Calculated properties

DD-RSH-CAM run on Zn2PN3 (Cmc21) finished: theoretical largest energy gap near the Fermi level = 4.900 eV, theoretical HOMO-LUMO gap = 4.900 eV; vs experiment: optical gap = 3.7 eV (at an unstated temperature, by diffuse reflectance spectroscopy, on a powder)
HSE06+D3(BJ) run on Se (P2₁2₁2₁, orthorhombic), neutral Liᵢ center, 32-atom simulation cell finished: theoretical largest energy gap near the Fermi level = 0.879 eV, theoretical HOMO-LUMO gap = 0.879 eV, net μ_spin per cell = 1 μ_B, maximum atom-resolved spin moment = 0.265 μ_B; vs experiment: undoped Se (hexagonal (grey, metallic), P3121): band gap = 1.79 eV (300 K)
B3LYP run on SnPbSeTe (P2/m, monoclinic), S_Te center (next to 2 Pb and 4 Sn), S doping level: 25% finished: theoretical largest energy gap near the Fermi level = 0.594 eV, theoretical HOMO-LUMO gap = 0.594 eV
DFT (LDA) run on BiN₉ (P1̄, triclinic), C_N center (site 1 of 9), 1-in-36 replacement finished: theoretical largest energy gap near the Fermi level = 1.751 eV, theoretical HOMO-LUMO gap = 0.189 eV
HSEsol run on ordered Sn₀.₀₆₂₅Ge₀.₃₇₅Si₀.₅₆₂₅ (Pm, monoclinic), Pb_Si center (site 1 of 9), 1-in-18 replacement finished: theoretical largest energy gap near the Fermi level = 0.394 eV, theoretical HOMO-LUMO gap = 0.394 eV
DFT-r2SCAN run on ZrSiC₂ (P3m1, trigonal) finished: theoretical largest energy gap near the Fermi level = 1.135 eV, theoretical HOMO-LUMO gap = 1.135 eV
DFT-HSE06 run on Cd8SSe3Te4 (P3m1) finished: theoretical largest energy gap near the Fermi level = 1.010 eV, theoretical HOMO-LUMO gap = 1.010 eV
DD-RSH-CAM run on Sr₃P₂ (P3̄m1, trigonal), neutral V_Sr center (12-fold site), 30-atom simulation cell (remark: doubtful: the moment doesn't fit the electron count, so bands are partly filled on this k-mesh) finished: theoretical largest energy gap near the Fermi level = 0.836 eV, theoretical HOMO-LUMO gap = 0.000 eV, net μ_spin per cell = 1.5 μ_B, maximum atom-resolved spin moment = 0.115 μ_B